Calculated properties

| Crystal | Symmetry | Case | Functional | Remark | Result | measured |
|---|---|---|---|---|---|---|
| MnFe₅CoNi | Immm | biaxially strained by -3% in the (001) plane | DFT (r2SCAN) | - | magnetic moment per atom 2.38 μB per atom | - |
| MgHfZrAg | P4mm | - | PET-MAD-S 1.6 (machine-learned potential) | - | c44 55.64 GPa; polycrystalline Poisson's ratio ν (Hill average) 0.308; polycrystalline P-wave velocity 3.722 km/s; transverse sound velocity vt of the polycrystalline aggregate 1.962 km/s; Debye temperature from elastic constants 237.2 K | - |
| Sr₂MgSe₃ | Immm | - | DFT (LDA) | - | computed minimum direct band gap 1.919 eV | - |
| Heusler GdAg₂In | - | - | HISS | - | magnetic moment per atom 1.79 μB per atom | - |
| GePbC₂ | P3m1 | - | DFT (r2SCAN) | - | volume 15.4 Å³/atom | - |
| IrSbTe | P2₁3 | biaxially strained by +1% in the (111) plane | DFT (r2SCAN) | - | volume 22.6 Å³/atom | - |
| zincite (zinc monoxide) | - | biaxially strained by +1.2% in the (101̄0) plane | PBEsol+D3(BJ) | - | computed band gap 0.61 eV | unstrained ZnO (P63mc): band gap = 3.3 eV (298 K) |
| Eu2O2Se | P-3m1 | on the lattice of Eu2O2S | PBEsol+SOC | - | N(E) within ~0.2 eV of EF 1.759 states/eV per atom; largest local spin magnetic moment μ_spin 6.038 Bohr magnetons; maximum absolute site-resolved orbital moment m_orb 0.900 Bohr magnetons | - |
| 1T-HfSe2 | P-3m1 | +3% uniaxial strain along [0001], other dimensions held | rev-vdW-DF2 | - | electron effective mass 0.42 mₑ | - |
| AuHgGa₂ | Cmcm | - | PET-OMat-S (machine-learned potential) | - | formation energy from the elements -0.06 eV/atom | - |
| Co₃Cu₃Al₂ | Amm2 | under biaxial strain of +1.5% in the (001) plane, other dimensions fixed | MACE-MPA-0 (machine-learned potential) | - | energy relative to the unstrained structure 5.341 meV per atom; average in-plane normal stress (+ tensile, − compressive) 4.630 GPa | - |
| Co₅Cu₂Al₇ | P4/mmm | - | BEEF-vdW | doubtful: it includes the strain energy of another functional's geometry | formation energy from the elements -0.48 eV/atom | - |
| HfTa₂Fe₃ | P4/mmm | - | OFR2 | - | N(E) within ~0.2 eV of EF 0.674 states/eV per atom; spin polarisation near the Fermi level 68.06 %; largest local spin magnetic moment μ_spin 1.141 Bohr magnetons | - |
| Sr₂Au₆Sn | Fm3̄m | - | MS1 | - | formation energy from the elements -0.57 eV/atom | - |
| Sr2Ag2CuO2Se2 | I4/mmm | - | DFT-PBEsol | - | formation energy from the elements -1.31 eV/atom | - |
| FeSn₂TaO₈ | Immm | - | hybrid DFT (HSE06) | not the ground state | largest local spin magnetic moment μ_spin 4.186 Bohr magnetons | - |
| Mo₃PtB₄ | Pmmm | ε_[100] = +1%, uniaxial | DFT-PBEsol | - | N(E) within ~0.2 eV of EF 0.480 states/eV per atom; energy relative to the unstrained structure 0.796 meV per atom; uniaxial normal stress (compression negative) 2.844 GPa | - |
| InZnI3 | C2/m | - | HSEsol | - | computed band gap 3.25 eV | - |
| Fe₃Pt₂Pd₅ | P4/mmm | - | DFT-PBEsol | - | N(E) within ~0.2 eV of EF 0.892 states/eV per atom; spin polarisation near the Fermi level -32.34 %; largest local spin magnetic moment μ_spin 3.006 Bohr magnetons | - |
| Sc₄AuAg₂Al | R3̄m | - | DFT-PBEsol | - | lowest optical phonon frequency at Γ (imaginary shown as negative) 47.08 cm⁻¹ | - |
| Ag₅Cu₂Au | Amm2 | - | MACE-MPA-0 (machine-learned potential) | - | bulk modulus 94 GPa | - |
| Bi2Se3 | R-3 | - | SevenNet-l3i5 (machine-learned potential) | - | formation energy from the elements -0.34 eV/atom | Bi2Se3 (R-3m): formation enthalpy = -139.6 kJ/mol (powder, 298 K, EMF of concentration cells) |
| V₂CrMn₃ | R3̄m | - | DFT (r2SCAN) | - | formation energy from the elements 0.19 eV/atom | - |
| TaCrIr6 | P4/mmm | - | EV93 | - | N(E) within ~0.2 eV of EF 0.656 states/eV per atom; spin polarisation near the Fermi level 38.43 %; largest local spin magnetic moment μ_spin 2.012 Bohr magnetons | - |
| Mg₂NiO₄ | Imma | - | DFT-PBEsol | - | formation energy from the elements -1.91 eV/atom | - |
| Al₆N₅As | R3 | biaxially strained by -0.5% in the (0001) plane | AM05 | - | computed minimum direct band gap 2.243 eV | - |
| Fe₃CoNi₈ | C2/m | - | DFT (r2SCAN) | - | magnetic moment per atom 1.37 μB per atom | - |
| SnV2S6 | C2/m | spins ferromagnetic | DFT (LDA) | doubtful: it includes the strain energy of another functional's geometry | formation energy from the elements -0.86 eV/atom | - |
| Ba₂ScN₄ | I4/mmm | - | SevenNet-l3i5 (machine-learned potential) | - | c44 11.39 GPa; polycrystalline Poisson's ratio ν (Hill average) 0.333; polycrystalline P-wave velocity 4.430 km/s; transverse sound velocity vt of the polycrystalline aggregate 2.215 km/s; Debye temperature from elastic constants 276.1 K | - |
| Zr₂PtNi | Amm2 | - | PET-OMat-S (machine-learned potential) | without LO-TO splitting | highest-frequency Γ mode without LO–TO splitting 186 cm⁻¹ | - |
| MgLaNi₂P₂ | P3̄m1 | - | OFR2 | - | volume 15.8 Å³/atom | - |
| magnesium metagermanate (MgGeO₃) | R3 | ordering with R3 symmetry, 88% of pairs unlike | SevenNet-0 (machine-learned potential) | - | transverse sound velocity vt of the polycrystalline aggregate 4.256 km/s; Debye temperature from elastic constants 657.0 K | MgGeO3 (ilmenite structure, R-3): transverse speed of sound = 4.21 km/s (polycrystal) |